## NiMoO3 [R-3], -2% biaxial strain in the (0001) plane
r²SCAN+rVV10 results
density of states within about 0.2 eV of the Fermi energy: 0.269 states/eV per atom
degree of spin polarisation around EF: 78.09 %
largest atomic spin magnetic moment: 1.460 Bohr magnetons
E_strain: 8.511 meV per atom
average in-plane stress (tensile positive): -7.067 GPa

## rock-salt GaN [Fm-3m], -2% biaxial strain in the (111) plane
TM results
calculated energy band gap: 0.91 eV
experiment: unstrained GaN (wurtzite, P63mc): band gap 3.39 eV (298 K)

## CaRuO4 [I41/a], +1% biaxial strain in the (001) plane
DFT (r2SCAN) results
volume: 13.0 Å³/atom

## BAl2As3 [P3m1]
DFT-LDA results
calculated minimum vertical band gap: 0.491 eV

## In2Ga2SSe3 [Cm]
r²SCAN+D3(BJ) results
enthalpy of formation: -0.68 eV atom⁻¹

## NaSrAs [F-43m]
r²SCAN+SOC results
volume: 31.1 Å³/atom
experiment: NaSrAs (P-62m): volume 27.04 Å³/atom (diffraction)

## ordered Hf0.25Zr0.75Pb2 [Cm]
PET-OMAD-S (machine-learned potential) results
max. Γ phonon freq. (computed cell): 145.1 cm⁻¹
energy relative to the composition-weighted average of ZrPb2 and HfPb2 in their Cmcm forms: 0.972 meV per atom

## Co4Rh [I4/m], +2% biaxial strain parallel to (001)
PBEsol+SOC results
net spin moment: 1.53 Bohr magnetons per atom

## RbK2NaBr4 [P2/m], -1.5% biaxial strain parallel to (001)
DFT (r2SCAN) results
lowest q = 0 optical phonon frequency ν_opt (minus sign if imaginary): 38.52 cm⁻¹
relative permittivity εr (electronic contribution, averaged over directions): 2.513
long-wavelength refractive index n∞ averaged over polarisation directions: 1.585

## HfZrCoNi [Amm2], +2% biaxial strain parallel to (001)
DFT (PBEsol) results
lowest q = 0 optical phonon frequency ν_opt (minus sign if imaginary): 114.6 cm⁻¹

## HgMg3TeSe3 [R3m]
DFT (r2SCAN) results
static dielectric constant κ: 10.0

## CaMg2S3 [Immm]
TASK results
calculated minimum vertical band gap: 4.848 eV

## Mo2Ag2Cu [I4mm], 4 GPa
EAM (force field) results
remark: doubtful: it relaxed to a cell whose proportions differ from the given one's by over 8%; without LO-TO splitting
highest optical phonon frequency at Γ: 218 cm⁻¹

## ZnSe [Cm]
PET-MAD-S 1.6 (machine-learned potential) results
volume: 22.8 Å³/atom
experiment: ZnSe (F-43m): volume 22.55 Å³/atom (diffraction)

## PbNb2O6 (lead niobate) [C2/m]
RS-DDH results
calculated minimum vertical band gap: 4.505 eV

## Cs2CdO2 [I4/mmm], on the lattice of Rb2CdO2
DFT (r2SCAN) results
calculated minimum vertical band gap: 2.246 eV